Experiment gives SnWO4 (P213) an optical gap of 2.91 eV (β, powder, microcubes). When beta-stannous tungstate is calculated with HSE06, the calculated band gap is 4.73 eV.

In experiments on TaNiB2 (Pnma), the volume is 9.58 Å³/atom (diffraction). We ran r²SCAN on TaNiB2 in Pnma and found that its average volume per atom is 9.5 Å3/atom.

When the (311) surface of Ta2Ni21B6 in Fm-3m (no spin) is calculated with r²SCAN, the surface energy per unit area is 2.75 J m-2.

When PZT 25/75 (Pb4ZrTi3O12) in I4mm is calculated with r2SCANh, the net spin moment is 0.00 μB per atom.

When Ir19Al17Si25 in I-4m2 is calculated with r²SCAN, the shear elastic modulus is 62 GPa and the Young's modulus (Y) is 167 GPa.

When Na5InC12(BH4)2 in P3m1 is calculated with r2SCAN+rVV10, the equilibrium crystal shape (ECS) elongation is 1 and the proportion of the equilibrium particle surface occupied by the dominant facet type is 81 %.

When Ti7C6 in R-3 is calculated with r²SCAN, the ρ_calc is 4.74 g/cm³, the signed distance to the hull of all other phases (positive above) is -5 meV atom⁻¹, the cohesive energy (E_coh) is 7.03 eV per atom and the total DOS at the Fermi energy is 0.20 per eV per atom.

We ran r²SCAN on a (10-12) slab of YZr2 in P6/mmm and found that its work function φ is 3.25 eV.

When W3AlSi in P4/nmm is calculated with r²SCAN, the shear elastic modulus is 146 GPa and the Young's modulus (Y) is 364 GPa.

We ran r²SCAN on Na7AuSi4O12 in P1 and found that its compression modulus is 58 GPa.

When Ag7MnTiV7O8F32 in P1 is calculated with r²SCAN, the shear elastic modulus is 12 GPa and the Young's modulus (Y) is 32 GPa.

We ran r²SCAN on Lu6Zr21C26 in Fm-3m and found that its ρ_calc is 7.56 g/cm³, its signed distance to the hull of all other phases (positive above) is 22 meV atom⁻¹, its cohesive energy (E_coh) is 7.36 eV per atom and its total DOS at the Fermi energy is 0.21 per eV per atom.

When VWO5 in P4/n is calculated with r2SCAN+U+rVV10, the highest magnetic moment on any atom is 0.69 μB, the saturation magnetization is 0.00 T and the magnetic energy difference ΔE = E_other − EFM (lowest-energy other order) is -5 meV per magnetic atom.

We ran r²SCAN on the (130) surface of Ti4GeN2 in Cmcm and found that its Ead of H using r²SCAN is -1.33 eV.

When a (331) slab of cubic Laves phase PrPt2 is calculated with r²SCAN, the work function φ is 3.43 eV.

We ran r²SCAN on Sc2Pt5Al in Pbam and found that its calculated band gap is 0.00 eV.

When a (110) slab of Zn2Pt3O8 in P4_332 is calculated with r²SCAN, the ionization energy is 6.31 eV.

When CdSe3I2 in P-1 is calculated with r²SCAN, the ρ_calc is 4.59 g/cm³ and the signed distance to the hull of all other phases (positive above) is 51 meV atom⁻¹.

When a (210) slab of YNi4As2 in P4_2/mnm (spin polarisation off) is calculated with r²SCAN, the work function φ is 3.66 eV.

We ran r²SCAN on a (1-10) slab of LaY6MoSi8O28 in P1 and found that its surface energy per unit area is 1.15 J m-2.

We ran r2SCAN+rVV10 on CsSrSb in P4/nmm and found that its formation energy per atom is -1.00 eV per atom.

Experimentally, MgTe (phase not stated) has a cohesive energy of 132 kcal/mol (four-coordinate structure). Experimentally, MgTe (wurtzite, P63mc) has a density of 3.85 g/cm³. When magnesium telluride (MgTe) in F-43m is calculated with r2SCAN+rVV10, the ρ_calc is 3.78 g/cm³ and the cohesive energy (E_coh) is 3.19 eV per atom.

We ran HSE06 on Cd3SnSF6 in Pc and found that its calculated band gap is 2.55 eV.

When Mg24HgZn7O32 in P-42m is calculated with HSEsol, the calculated Eg (with SOC) is 2.73 eV, the ρ_calc is 4.85 g/cm³ and the signed distance to the hull of all other phases (positive above) is 49 meV atom⁻¹.